DFT results

HfGeO$_{4}$ (100) (I4$_{1}$/amd), 10.0-Å-thick slab | HSE12s | theoretical band gap 5.47 eV
PbSnTe$_{2}$ (Amm2) | HSE06@PBE | theoretical band gap 0.48 eV
NbRh$_{5}$, (100) thin film, thickness t ≈ 8 Å | DFT-LDA | theoretical band gap 0.00 eV
NbSe$_{5}$ (Cmcm), isolated sheet, 3 monolayers | DFT-LDA | theoretical band gap 0.00 eV
Ba5SrSO5 (Cm) | PBE0-1/3+SOC | theoretical band gap 5.16 eV
Sc4HfN4 (R-3m), (10-11) surface, 5.5 Å film | HSE06 hybrid DFT | theoretical band gap 0.00 eV
Rb$_{2}$CuTaSe$_{4}$ (010) (Fddd), 17.3-Å-thick slab | HSE06 hybrid DFT | theoretical band gap 2.24 eV
NbCuSn (010) (Pnma), 5.8-Å-thick slab | HSEsol+SOC | theoretical band gap 0.00 eV
Sr$_{2}$CN$_{2}$F$_{2}$ (11-20) (P-3m1), 10.0-Å-thick slab | DFT-LDA | theoretical band gap 2.89 eV
Zr$_{2}$MoN$_{3}$ (C2/m) | HSE06 hybrid DFT | theoretical band gap 0.00 eV
Pb$_{5}$HgTe$_{6}$ (010) (C2/m), 6.8-Å-thick slab | HISS | theoretical band gap 0.31 eV
GeP (R3m), isolated sheet, 3 monolayers | HSE06+D3(BJ) | theoretical band gap 0.96 eV [measured: bulk GeP (C2/m): band gap 0.9 eV]
Na$_{2}$AlF$_{5}$ (C2/m) | PBEsol+D3(BJ) | theoretical band gap 6.40 eV
Nb3In (P4/mmm), (110) surface, 9.6 Å film | HSE06 hybrid DFT | theoretical band gap 0.00 eV [measured: bulk Nb3In (Pm-3n): band gap 0 eV (a metal, no gap)]
BiSb5Se9 (P31m) | N12-SX | theoretical band gap 0.69 eV
ThNiPb (F-43m), (110) surface, 13.9 Å film | DFT (PBEsol) | theoretical band gap 0.00 eV